PBEsol predicts that B2 MgAg (Pm-3m) has a mass per unit volume of 6.195 g/cc, an average nearest-neighbor distance of 2.844 angstrom, a lattice parameter a of 3.284 angstrom and an avg. NN distance at the Mg site (8 neighbors) of 2.844 angstrom. Measurements on it find a density of 6.013 g/cm³ (beta', single crystal, 350 K) and a = 3.32 Å (B2).
PBEsol gives Ag1 Ti1 (#164) a mass per unit volume of 7.740 g/cc, an average nearest-neighbor distance of 2.803 angstrom, a lattice parameter a of 2.891 angstrom, a lattice constant c of 9.234 angstrom and an avg. NN distance at the Ag site (12 neighbors) of 2.893 angstrom.
PBEsol gives Nb3MoN4 (P-6m2) a mass per unit volume of 8.692 g/cc, an average nearest-neighbor distance of 2.175 angstrom, a lattice parameter a of 2.944 angstrom, a lattice constant c of 10.96 angstrom and an avg. NN distance at the Mo site (6 neighbors) of 2.156 angstrom.
PBEsol gives Cl3 H1 Li4 (#221) a mass per unit volume of 1.880 g/cc, an average nearest-neighbor distance of 2.462 angstrom, a lattice parameter a of 4.924 angstrom, an average distance from Cl to its 6 nearest neighbors of 2.462 angstrom and an average distance from H to its 6 nearest neighbors of 2.462 angstrom.
PBEsol predicts that rock salt LaS (#225) (-1% biaxial strain in the (001) plane) has a mass per unit volume of 5.909 g/cc, an average nearest-neighbor distance of 2.874 angstrom, a minimum distance from S to its nearest neighbors of 2.874 angstrom, a longest S bond length in the first coordination shell of 2.909 angstrom and a lattice strain perpendicular to the (001) planes of 0.203 %. In the lab, unstrained LaS (Fm-3m) shows a density of 5660 kg/m³, or 5.66 g/cm³.
PBEsol gives TiMo3 (P4/mmm) a mass per unit volume of 9.155 g/cc, an average nearest-neighbor distance of 2.704 angstrom, a lattice parameter a of 4.415 angstrom, a lattice constant c of 3.123 angstrom and an avg. NN distance at the Ti site (8 neighbors) of 2.704 angstrom.
PBEsol predicts that Al1 Cu1 Rh1 (#216) has a mass per unit volume of 7.238 g/cc, an average nearest-neighbor distance of 2.433 angstrom, a lattice parameter a of 5.620 angstrom and an avg. NN distance at the Rh site (4 neighbors) of 2.433 angstrom.
PBEsol gives KInS2 (R-3m) a mass per unit volume of 3.850 g/cc, an average nearest-neighbor distance of 2.772 angstrom, a lattice parameter a of 3.878 angstrom, a lattice constant c of 21.66 angstrom and an avg. NN distance at the In site (6 neighbors) of 2.653 angstrom. When it is measured, a = 3.875, c = 21.794 Å (α-NaFeO2 type, 298 K).
PBEsol gives hexagonal diamond Si a mass per unit volume of 2.326 g/cc, an average nearest-neighbor distance of 2.348 angstrom, a lattice parameter a of 3.826 angstrom, a lattice constant c of 6.326 angstrom and a shortest Si–X distance (X any atom) of 2.348 angstrom. In experiments on it, a = 3.8, c = 6.28 Å (δ, hP4, metastable, decompressed from β-Si). In experiments on Si (diamond type, Fd-3m), the density is 2.33 g/cm³.
PBEsol gives ordered YSe₀.₂₅S₀.₇₅ (#221) a mass per unit volume of 5.245 g/cc, an average nearest-neighbor distance of 2.759 angstrom, a lattice parameter a of 5.518 angstrom, an average distance from S to its 6 nearest neighbors of 2.759 angstrom and an average distance from Se to its 6 nearest neighbors of 2.759 angstrom.
PBEsol gives TaNb2N3 (P-62m) a mass per unit volume of 10.62 g/cc, an average nearest-neighbor distance of 2.208 angstrom, a lattice parameter a of 5.078 angstrom, a lattice constant c of 2.862 angstrom and an avg. NN distance at the Nb site (6 neighbors) of 2.225 angstrom.
PBEsol predicts that CuAu-ordered Ga₀.₅In₀.₅Sb has a mass per unit volume of 5.628 g/cc, an average nearest-neighbor distance of 2.707 angstrom, a lattice parameter a of 4.468 angstrom, a lattice constant c of 6.326 angstrom and an avg. NN distance at the In site (4 neighbors) of 2.801 angstrom.
PBEsol gives C1 Hf4 N3 (#221) a mass per unit volume of 13.74 g/cc, an average nearest-neighbor distance of 2.264 angstrom, a lattice parameter a of 4.528 angstrom and an avg. NN distance at the Hf site (6 neighbors) of 2.264 angstrom.
PBEsol gives Ge2 Ta1 Ti1 (#166) a mass per unit volume of 9.061 g/cc, an average nearest-neighbor distance of 2.567 angstrom, a lattice parameter a of 3.635 angstrom, a lattice constant c of 17.98 angstrom and an avg. NN distance at the Ge site (6 neighbors) of 2.578 angstrom.
PBEsol predicts that L12 Ag₃Au has a mass per unit volume of 12.97 g/cc, an average nearest-neighbor distance of 2.867 angstrom, a lattice parameter a of 4.055 angstrom and an avg. NN distance at the Au site (12 neighbors) of 2.867 angstrom.
PBEsol predicts that epsilon-HfH₂ has a mass per unit volume of 11.81 g/cc, an average nearest-neighbor distance of 2.031 angstrom, a lattice parameter a of 3.474 angstrom, a lattice constant c of 4.207 angstrom and an avg. NN distance at the Hf site (8 neighbors) of 2.031 angstrom. In experiments on it, the density is 11.4 g/cm³ (tetragonal, 298 K) and a = 3.478, c = 4.361 Å (diffraction).
PBEsol predicts that Ge2 Pt1 W1 (#225) has a mass per unit volume of 14.60 g/cc, an average nearest-neighbor distance of 2.685 angstrom, a lattice parameter a of 6.201 angstrom and an avg. NN distance at the Pt site (8 neighbors) of 2.685 angstrom.
PBEsol gives fluorite CdF₂ (+0.8% biaxial strain in the (001) plane) a mass per unit volume of 6.308 g/cc, an average nearest-neighbor distance of 2.343 angstrom, a minimum distance from Cd to its nearest neighbors of 2.343 angstrom, a longest Cd bond length in the first coordination shell of 2.343 angstrom and a lattice strain perpendicular to the (001) planes of -0.620 %. Experiment gives unstrained CdF2 (Fm-3m) a density of 6.382 g/cm³ (293 K).
PBEsol predicts that FeSi-type PtAl has a mass per unit volume of 12.78 g/cc, an average nearest-neighbor distance of 2.596 angstrom, a lattice parameter a of 4.868 angstrom and an avg. NN distance at the Pt site (13 neighbors) of 2.791 angstrom. Experiment gives it a density of 12.8 g/cm³ (X-ray) and a = 4.866 Å (FeSi type).
PBEsol gives ordered Sn₀.₅Si₀.₅ (#216) a mass per unit volume of 4.519 g/cc, an average nearest-neighbor distance of 2.597 angstrom, an average distance from Sn to its 4 nearest neighbors of 2.597 angstrom and an average distance from Si to its 4 nearest neighbors of 2.597 angstrom.
PBEsol gives bcc K (-1% uniaxial strain along [110]) a mass per unit volume of 0.906 g/cc, an average nearest-neighbor distance of 4.506 angstrom, a minimum distance from K to its nearest neighbors of 4.506 angstrom, a longest K bond length in the first coordination shell of 4.569 angstrom and a ⟨ε⊥⟩ of 1.046 %. In experiments on unstrained K (bcc, Im-3m), the density is 0.86 g/cm³.
PBEsol gives hexagonal Li3Sb (P63/mmc) a mass per unit volume of 3.071 g/cc, an average nearest-neighbor distance of 2.681 angstrom, a lattice parameter a of 4.644 angstrom, a lattice constant c of 8.256 angstrom and an average distance from Li to its 9 nearest neighbors of 2.927 angstrom. Experiment gives it a density of 2.98 g/cm³ (α, X-ray density) and a = 4.71, c = 8.326 Å (α).
PBEsol predicts that Al1 B6 Ti2 (#166) has a mass per unit volume of 4.132 g/cc, an average nearest-neighbor distance of 1.937 angstrom, a lattice parameter a of 5.193 angstrom, a lattice constant c of 9.683 angstrom, an average distance from Ti to its 12 nearest neighbors of 2.367 angstrom and an average distance from Al to its 12 nearest neighbors of 2.366 angstrom.
PBEsol predicts that C3 Nb1 Ti2 (#164) has a mass per unit volume of 6.045 g/cc, an average nearest-neighbor distance of 2.168 angstrom, a lattice parameter a of 3.080 angstrom, a lattice constant c of 7.513 angstrom and an avg. NN distance at the Nb site (6 neighbors) of 2.200 angstrom.